Al2B6Mn (C2/m) was studied in GGA-PBEsol, where its cell volume per atom equals 8.1 Å³ per atom.
β-quartz GeO2 (P6222) was studied in DFT-LDA, where its cell volume per atom equals 16.3 Å³ per atom. Experimentally, GeO2 (P42/mnm) has a volume of 9.23 Å³/atom (diffraction).
GaInS3 (R32) (-0.8% biaxial strain in the (0001) plane) was studied in GGA-PBEsol, where its cell volume per atom equals 19.7 Å³ per atom.
Within PBE+U, BiFe3Na4O8 (R-3m) is found to have a cell volume per atom of 12.2 Å³ per atom.